Calculated properties

formula  symmetry  case  method  volume [Å³ per atom]  measured
InGaSSe  P3m1  -  r²SCAN+D3(BJ)  25.4  -
ZrTaPd<sub>10</sub>  C2/m  -  PET-OMat-S (machine-learned potential)  15.8  -
La<sub>2</sub>Ag<sub>3</sub>Zn  Cm  -  r²SCAN+SOC  23.7  -
AgTlGeCl<sub>6</sub>  P312  -  BLYP  32.2  -
Hf<sub>2</sub>ZnN  C2/m  -  r2SCAN  15.4  -
SrHgF<sub>4</sub>  P4/mmm  -  LDA  14.4  -
BaBiSe<sub>3</sub>  C2/m  -  PBEsol  33.0  BaBiSe3 (P212121): volume = 30.14 Å³/atom (diffraction)
Fr2BaPbF6  R3  -  B3LYP+SOC  25.2  -
AuBr3  P-1  -  r²SCAN+D3(BJ)  30.8  AuBr3 (P21/c): volume = 30.66 Å³/atom (diffraction)
Ge<sub>2</sub>Si  P-3m1  under biaxial strain of +1.5% in the (0001) plane  r2SCAN  22.4  -
Ba<sub>3</sub>SrCd<sub>2</sub>Sb<sub>4</sub>  Cm  -  PBEsol  35.5  -
CoSn2  Fm-3m  -  r2SCAN  19.3  CoSn2 (I4/mcm): volume = 18.42 Å³/atom (diffraction)
In2N  R-3m  -  PBEsol  17.1  -
Zn<sub>3</sub>NCl<sub>2</sub>I  Pm  -  LDA  20.2  -
AlCu  P6/mmm  +1.2% axial strain in the [1-100] direction  PBEsol  14.9  unstrained AlCu (C2/m): volume = 14.03 Å³/atom (diffraction)
Co2TiSi2  I4/mmm  -  r2SCAN  12.6  -